Cu$_{2}$B$_{2}$Se$_{3}$S [C2, #5] / r2SCAN / static dielectric constant 9.8
Pm$_{2}$AgHg [Fm$\bar{3}$m, #225] / r²SCAN+rVV10, with independent particles / film's extinction coefficient k at 365 nm 2.14 / film's refractive index n at 365 nm 2.40
Cu$_{3}$SiO$_{4}$ [Cccm, #66] / r²SCAN+U / theoretical least direct gap 1.22 eV
Rh$_{2}$HfSi [Cmcm, #63], (112) facet / r2SCAN / surface energy 2.02 J/m2
LiSc$_{3}$Rh$_{4}$ [R$\bar{3}$m, #166], (10$\bar{1}$1) facet / r2SCAN / surface energy 1.86 J/m2
Zr$_{5}$S$_{2}$ [C2/c, #15] / r2SCAN / density 6.28 g/cm³ / energy above competing phases 58 meV/atom / cohesive energy 5.92 eV/atom / states at Fermi level 0.56 per eV per atom
LiHgBr$_{3}$ [Pnma, #62] / r²SCAN+rVV10 / volume 27.7 Å³/atom
perovskite gadolinium scandate / r2SCAN (remark: without scattering by spins) / lattice thermal conductivity along a at 300 K by the Boltzmann equation in r2SCAN 4.13 W/(m K) / lattice thermal conductivity along b at 300 K by the Boltzmann equation in r2SCAN 3.78 W/(m K) / lattice thermal conductivity along c at 300 K by the Boltzmann equation in r2SCAN 4.42 W/(m K) / mean lattice thermal conductivity with one isotope of each element at 300 K by the Boltzmann equation in r2SCAN 4.14 W/(m K) / lattice thermal conductivity in its best direction at 300 K by the Boltzmann equation in r2SCAN 4.42 W/(m K) [experimental value: thermal conductivity 3.5 W/(m K) (350 K, 3-omega)]
ScTiSn [I4/mmm, #139] / r2SCAN / volume 21.8 Å³/atom
olivine-type calcium orthogermanate / HSE06, of the electrons alone, at long wavelengths / birefringence 0.046 / refractive index 1.692
Ti5InSb2 [I4/mcm] / r2SCAN / share of the positive part of the expansion at 300 K that modes with a negative Grüneisen parameter cancel, by r2SCAN 0.00 % / mean linear thermal expansion at 300 K in the full quasi-harmonic approximation by r2SCAN 10.7 10⁻⁶/K
YV$_{3}$Co$_{3}$Sn$_{6}$ [P6mm, #183], gap: HSE06, wavelength: 365, period: 100, width: 30, height: 150 / r²SCAN, with independent particles / film's refractive index n at 365 nm 3.31 / film's extinction coefficient k at 365 nm 2.57
LiTi$_{4}$N$_{4}$ [I4/m, #87] / r²SCAN+DMFT at 600 K with no U on the anions / weight of the conductivity under 0.5 eV by DMFT, as a share of the bands' 94 % / daylight transmittance of a metal's 10 nm film by DMFT 37 % / solar absorptance of a flat surface by DMFT 39.9 % / absorption coefficient at 5000 nm by DMFT 40.2 per μm / reflectance at 5000 nm by DMFT 92 % / paramagnet's gap in DMFT's optics 0.0 eV
Na$_{2}$SrGeSe$_{4}$ [I$\bar{4}$2m, #121] / HSE06 / theoretical band gap 2.65 eV
Ca$_{4}$Sb$_{2}$O$_{9}$ [P$\bar{3}$c1, #165] / r2SCAN / lattice thermal conductivity in its best direction at 300 K by the Boltzmann equation in r2SCAN 5.64 W/(m K)
ScPdSn [P-62m] / r2SCAN / formation energy -0.88 eV/atom
LiInSi2O6 [C2/c] / HSE06 / static dielectric constant 7.2
CuGaSnS$_{4}$ [I$\bar{4}$, #82], (101) facet / r2SCAN / surface energy 0.51 J/m2
Zr$_{2}$TaTe$_{6}$ [C2/m, #12] / r2SCAN / mean ε2 of the transitions between bands from 800 to 2500 nm 14.8 / mean absorption of a small sphere in water from 700 to 1350 nm 7.5 μm² per μm³ / mean absorption of a small sphere in water from 400 to 700 nm 17.3 μm² per μm³
AlSiP$_{3}$ [Pnma, #62] / time-dependent LDA / main peak of electron energy loss by TDDFT 18.6 eV
B2 CoGa / r²SCAN+DMFT at 600 K with a fixed double counting, paramagnetic, from the conductivity under 0.5 eV / plasma energy of the conductivity under 0.5 eV by DMFT 4.04 eV
ScRh6SiP3 [P-6] / r2SCAN / phonon-limited resistivity at 300 K along the best direction 116.80 μΩ cm
Cu2CdSiSe4 [Pmn21] / r2SCAN / formation energy -0.47 eV/atom
LiBa$_{2}$Zn [R3m, #160] / rev-vdW-DF2 / magnetic moment 0.00 μB/atom
Dy$_{2}$SiO$_{5}$ [C2/c, #15], gap: HSE06, wavelength: 589, thickness: 500 / r²SCAN with independent particles and HSE06's gap, at long wavelengths / long-wave refractive index by independent particles 1.781 / long-wave birefringence by independent particles 0.023
magnesium tantalate [Pc, #7] / r²SCAN+U / density 7.44 g/cm³ / energy above competing phases 57 meV/atom
GeSb2S4 [R3m] / r²SCAN+rVV10 / bulk modulus 36 GPa
BGGS [P1, #1] / r2SCAN / magnetic moment 0.00 μB/atom
ScCoP [Pnma, #62] / r2SCAN / magnetic moment 0.29 μB/atom
CaLaSn$_{2}$ [Amm2, #38] / r2SCAN / formation energy -0.82 eV/atom
calcium pyroniobate [P$\bar{3}$1m, #162] / r2SCAN / volume 19.4 Å³/atom [experimental value: Ca2Nb2O7 (Pna21): volume 12.73 Å³/atom (293 K, diffraction)]
Sc$_{5}$ZrN$_{4}$ [C2/m, #12] / r2SCAN / density 4.37 g/cm³ / energy above competing phases 58 meV/atom / cohesive energy 6.20 eV/atom / states at Fermi level 0.31 per eV per atom